- CaRh2GaGe [P4/nmm]: r2SCAN-L calculated band gap 0.00 eV
- ScZrTe [P4/nmm]: LDA calculated band gap 0.00 eV
- La2NiSb(010) surface [Pnma], 9.0 Å film: HSE06 calculated band gap 0.00 eV
- C-type erbium disilicate: OFR2 calculated band gap 1.66 eV
- Cu2Ag3 [C2/m]: GAM calculated band gap 0.00 eV
- Ti2TaNbN4 [I4/mmm], (100) surface, 4.3 Å film: HSE06 calculated band gap 0.00 eV
- TaPd5Al4(101) surface [P4/mmm], 11.6 Å film: r2SCAN calculated band gap 0.00 eV
- Zr3Ti2N5 [I4/mmm], (110) surface, 8.9 Å film: HSE06 calculated band gap 0.00 eV
- Al4Ga2AsP5 [P1]: HSE06 calculated band gap 2.41 eV
- B2PAs [I-42d], (110) surface, 11.5 Å film: GLLB-SC calculated band gap 0.63 eV
- CeCd3 [I4/mmm]: PBEsol+SOC calculated band gap 0.00 eV
- Nb4RhPt3(110) surface [P4/mmm], 5.9 Å film: PBEsol calculated band gap 0.00 eV
- Ir5Rh4(100) surface [I4/mmm], 8.1 Å film: PBEsol calculated band gap 0.00 eV
- La2CrO6(001) surface [C2/c], 16.0 Å film: optB88-vdW calculated band gap 2.06 eV; vs experiment: bulk La2CrO6 (C2/c): band gap = 2.39 eV (powder, diffuse reflectance absorption edge)
- SrZrPd2 [P4/mmm]: HISS calculated band gap 0.00 eV
- Ti2VSn(110) surface [P4/mmm], 11.7 Å film: HSE03 calculated band gap 0.00 eV
- Pd3B [P6322]: PBEsol+DMFT calculated band gap 0.00 eV; vs experiment: Pd3B (Pnma): band gap = 0 eV (metallic, no gap)
- 9R perovskite barium metasilicate: HSE06 calculated band gap 5.40 eV
- tungsten trioxide (WO3) [P6322]: HSE06 calculated band gap 2.41 eV; vs experiment: WO3 (P21/c): band gap = 2.6 eV
- Ba2SrMg(110) surface [P4/mmm], 12.2 Å film: HSE06 calculated band gap 0.00 eV
- WC-type HfS [P-6m2], (11-20) surface, 10.1 Å film: HSE06 calculated band gap 0.00 eV
- NbCoAs(010) surface [Pnma], 3.7 Å film: PBEsol calculated band gap 0.00 eV
- Li2SrAsH(100) surface [Cmcm], 6.3 Å film: LDA calculated band gap 1.35 eV
- Pb2CdO2Br2 [C2/m]: B3PW91 calculated band gap 3.50 eV